Simulation summary

Within DFT (PBEsol), In5AlAs2Sb4 (P3m1) (-1% biaxial strain in the (0001) plane) is found to have an energy relative to the unstrained cell of 1.911 meV/atom and a mean in-plane stress, positive in tension of -0.985 GPa.

Within PET-OMAD-S+D3(BJ) (machine-learned potential), Sb2Te3 (Cm) is found to have a volume of 30 Å³/atom. When Sb2Te3 (R-3m) is measured, the volume is 31.97 Å³/atom (302 K, diffraction).

Within hybrid DFT (HSE06), CuPN2 (I-42d) (+2.4% uniaxial strain along [001], other dimensions held) is found to have a calculated band gap of 3.5 eV.

Within hybrid DFT (HSE06), BeCdGe2As4 (I-4) (under uniaxial strain of -1% in the [001] direction) is found to have a volume of 22 Å³/atom.

Within vdW-DF-C09, MgSc2Hf (Cmmm) is found to have a density of states within about 0.4 eV of the Fermi level of 1.062 states/eV per atom.

W5Mo (Cmmm) was studied in hybrid DFT (HSE06), where its density of states within about 0.4 eV of the Fermi level equals 0.356 states/eV per atom.

Within TM, Cd4SnSe3Te2 (R3m) is found to have a calculated band gap of 0.0 eV.

CsRb2BiF6 (R3) was studied in DFT (PBEsol), where its calculated band gap equals 4.9 eV.

InGa2AlSb4 (I-4) (under uniaxial strain of +2% in the [110] direction) was studied in DFT (PBEsol), where its energy relative to the unstrained cell equals 2.652 meV/atom and its uniaxial stress, positive in tension equals 1.396 GPa.

Within DFT (PBEsol), Li4Mg3ZnAs4 (P-43m) is found to have a bulk modulus of 51 GPa.

Within DFT (PBEsol), Ga5PAs4 (I-4m2) (-0.8% biaxial strain in the (001) plane) (remark: without LO-TO splitting) is found to have a highest zone-center phonon of 354 cm-1.

MgCd4ZnO6 (Pm) was studied in hybrid DFT (HSE06), where its formation energy equals -1.3 eV/atom.

BaCaAu2P2 (P-3m1) was studied in hybrid DFT (HSE06), where its elastic constant C44 equals 32.98 GPa, its Poisson's ratio (Hill average) equals 0.255, its longitudinal speed of sound in a polycrystal equals 4.017 km/s, its transverse speed of sound in a polycrystal equals 2.303 km/s and its elastic Debye temperature equals 267.4 K.

K2PdH6 (Fm-3m) was studied in DFT (PBEsol), where its volume equals 15 Å³/atom.

TaVSi2As2 (P4mm) was studied in DFT (PBEsol), where its bulk modulus equals 167 GPa.

CsNa2SbS4 (I-42m) was studied in r²SCAN+SOC, where its formation energy equals -1.0 eV/atom.

Within DFT (PBEsol), In4P2AsSb (P3m1) (remark: without LO-TO splitting) is found to have a highest zone-center phonon of 311 cm-1.

ZnCd4S2Se3 (R3m) (ε_biax = +1% in the (0001) plane) was studied in DFT (r2SCAN), where its energy relative to the unstrained cell equals 1.472 meV/atom and its mean in-plane stress, positive in tension equals 0.889 GPa.

K2CdSnS3Se (Cm) was studied in DFT (PBEsol), where its electron effective mass equals 0.25 m_e.

CaSnO3 (Cmcm) was studied in DFT (PBEsol), where its energy relative to the R-3 structure equals 23.50 meV/atom.

Within PET-OMat-S (machine-learned potential), Ca4PdZn (P4/mmm) is found to have an elastic constant C44 of 15.48 GPa, a Poisson's ratio (Hill average) of 0.259, a longitudinal speed of sound in a polycrystal of 3.863 km/s, a transverse speed of sound in a polycrystal of 2.203 km/s and an elastic Debye temperature of 235.9 K.

Within DFT (r2SCAN), AuSiAs (R3m) (under uniaxial strain of -3% in the [11-20] direction) is found to have a mean transverse strain of 0.416 %.

Within DFT (r2SCAN), InGa2B2As5 (R3m) is found to have a density of 5.364 g/cm³, a mean distance to the nearest neighbour of 2.251 Å, a lattice constant a of 3.821 Å, a lattice constant c of 47.79 Å and a mean distance from the As site to its first shell of neighbours of 2.302 Å.

Within r²SCAN-L, B2 NiMn (Pm-3m) is found to have a magnetic moment of 2.3 μB/atom.